First-principles data

Formula; Space group; System; Method; Volume [Å³ per atom]; expt.
Sr2Zn2InGa5; C2; -; r2SCAN; 21.4; -
Mn2CoPt2Pd3; Amm2; -; PBEsol; 13.9; -
Li2PtH6; Fm-3m; -2% uniaxial strain along [110]; PBEsol; 7.9; -
MgGeO3; P2_1/m; -; r²SCAN+D3(BJ); 11.8; MgGeO3 (C2/c): volume 10.88 Å³/atom (293 K, diffraction)